Calculated properties

monoclinic strontium zinc tungstate
functional: PET-OMAD-S (machine-learned potential)
cell volume per atom: 12.4 A^3/atom
experiment: volume = 12.52 Å³/atom (diffraction)

Fe3HfMn3Si6 (space group P2, #3)
functional: GGA-PBEsol
remark: not the ground state
cell volume per atom: 12.1 A^3/atom